Computed values

Pd₃Cu₃Co₂ [Pmmm, No. 47], 1:1 superlattice by PBEsol -> average volume per atom 12.5 A^3/atom
anatase titania by SCAN+rVV10 -> average volume per atom 11.3 A^3/atom [measured: volume = 11.37 Å³/atom (298 K, diffraction)]
GaCu₂RuSc₄ [R3̄m, No. 166] by r2SCAN -> average volume per atom 17.3 A^3/atom
BiCuCa [F4̄3m, No. 216] by r²SCAN-L -> average volume per atom 24.6 A^3/atom